We ran DFT-r2SCAN on Ti<sub>4</sub>O<sub>3</sub>N (space group Pm-3m) and found that its volume is 10 Å3/atom. When MnGeO (space group P1) is calculated with DFT-r2SCAN, the volume is 15 Å3/atom. When UK<sub>3</sub>Cl<sub>7</sub> (space group Cm) is calculated with r²SCAN+U, the volume is 32 Å3/atom. When Fe<sub>9</sub>W<sub>2</sub>Hf (space group R-3m) is calculated with DFT-r2SCAN, the volume is 13 Å3/atom. When Sc6CoSe2 (space group P-62m) is calculated with DFT-r2SCAN, the volume is 20 Å3/atom. When Zn<sub>3</sub>Au<sub>4</sub>Cu<sub>4</sub> (space group Immm) is calculated with DFT-r2SCAN, the volume is 14 Å3/atom. We ran DFT-r2SCAN on Cd<sub>2</sub>Cs<sub>2</sub>F<sub>7</sub> (space group C2/m) and found that its volume is 20 Å3/atom. When Rb2U3O8(IO3)4 (space group P-1) is calculated with DFT-r2SCAN, the volume is 17 Å3/atom. Measurements on it find a volume of 16.90 Å³/atom (diffraction). When In<sub>3</sub>Au<sub>8</sub>La<sub>3</sub> (space group Immm) is calculated with DFT-r2SCAN, the volume is 23 Å3/atom. We ran DFT-r2SCAN on Cd<sub>2</sub>CaLiF<sub>8</sub> (space group Pmmm) and found that its volume is 13 Å3/atom. We ran DFT-r2SCAN on AlAg<sub>6</sub>Mg<sub>2</sub> (space group P4<sub>2</sub>/mnm) and found that its volume is 17 Å3/atom. When Sc4Sb2O (space group I4/mmm) is calculated with DFT-r2SCAN, the volume is 20 Å3/atom.